Task: estimate the r2SCAN0 result for BrF15Pd7Zn (P1, no. 1).
Answer: calculated band gap 4.0 eV

Task: estimate the HSE06 result for YbBO3 (R-3c).
Answer: calculated band gap 4.5 eV

Q: What does HSE06 give for HfZrNi2Ge2 (P-4m2)?
A: The calculated band gap is 0.8 eV.

Task: estimate the evGW0 result for GeLi4Mg2S8Si3Te4 (P1, no. 1).
Answer: calculated band gap 3.4 eV

Task: estimate the HSE06 result for Sr2SbO2(PO4) (Cmc21).
Answer: calculated band gap 4.0 eV

Q: What does r2SCAN+rVV10 give for α-MoO3 (non-spin-polarized)?
A: The calculated band gap is 2.3 eV.
When MoO3 (Pnma) is measured, the band gap is 2.8 eV (powder, diffuse reflectance).

Q: What does r2SCAN give for PdTl2In (Cmce)?
A: The calculated band gap is 0.0 eV.

Task: estimate the r2SCAN+rVV10 result for CH3NH3TlGe2Br6 (R3, no. 146).
Answer: calculated band gap 1.7 eV

Task: estimate the HSE06 result for V2SiC (P63/mmc).
Answer: calculated band gap 0.0 eV

Q: What does DD-r2SCANH with spin-orbit coupling give for Sr3Ag2S4 (R-3m)?
A: The calculated band gap is 3.3 eV.

Task: estimate the HSE06 with spin-orbit coupling result for anti-Ruddlesden-Popper OSb2Sr4 (I4/mmm, no. 139).
Answer: calculated band gap 1.4 eV

Q: What does r2SCAN give for CsN36Si18Ti2W7 (P-6m2, no. 187)?
A: The calculated band gap is 0.0 eV.

Q: What does HSE06 give for BiO3Zn (R3, no. 146)?
A: The calculated band gap is 1.5 eV.

Q: What does HSE06 give for Ag2F4Zn (Fd-3m, no. 227)?
A: The calculated band gap is 2.9 eV.

Task: estimate the HSE06 result for IrSeSi (P21/c, no. 14).
Answer: calculated band gap 1.6 eV

Q: What does HSE06 give for Be3H2S2Se2 (Fdd2, no. 43)?
A: The calculated band gap is 4.2 eV.

Q: What does r2SCAN+rVV10 give for GeSb2Se4 (R3m, no. 160)?
A: The calculated band gap is 0.3 eV.

Task: estimate the HSE06 result for CaHg10S8TcTe4 (P1, no. 1).
Answer: calculated band gap 0.5 eV

Task: estimate the HSE06 result for GeHfO4 (P1, no. 1).
Answer: calculated band gap 5.1 eV

Q: What does HSE06 give for BiInLa2O7 (Imma, no. 74)?
A: The calculated band gap is 2.1 eV.

Q: What does HSE06 give for S6SbSi2Tl (C2/c, no. 15)?
A: The calculated band gap is 2.9 eV.

Q: What does HSE06 give for Al2Cr2O9 (P-3m1, no. 164)?
A: The calculated band gap is 3.5 eV.

Q: What does HSE06 give for O2Ti (Pbcn, no. 60)?
A: The calculated band gap is 3.5 eV.
In the lab, O2Ti (anatase, I41/amd) shows a band gap of 3.2 eV (bulk value).

Q: What does r2SCAN give for Be31InPTe31 (Cm, no. 8)?
A: The calculated band gap is 2.0 eV.

Q: What does HSE06 give for C3H3O3N3 (C2/c)?
A: The calculated band gap is 6.5 eV.

Task: estimate the r2SCAN+rVV10 result for CoI4MgSbSc2 (P3m1, no. 156).
Answer: calculated band gap 0.8 eV

Task: estimate the DD-r2SCANH with spin-orbit coupling result for Ga2N4SnZn (Pc, no. 7).
Answer: calculated band gap 2.5 eV

Q: What does HSE06 give for GeSe4TeW2 (P3, no. 143)?
A: The calculated band gap is 1.6 eV.

Task: estimate the r2SCAN+rVV10 result for Hg5Li10PbSn4Te20 (I222, no. 23).
Answer: calculated band gap 0.6 eV

Task: estimate the HSE06 result for Al6Ca5O24V4 (C2, no. 5).
Answer: calculated band gap 4.7 eV

Task: estimate the r2SCAN+rVV10 result for CdLiRhSn (F-43m, no. 216).
Answer: calculated band gap 0.0 eV

Q: What does HSE06 give for N8Pr3Ta3 (P21/c, no. 14) (remark: 4f levels left out)?
A: The calculated band gap is 0.4 eV.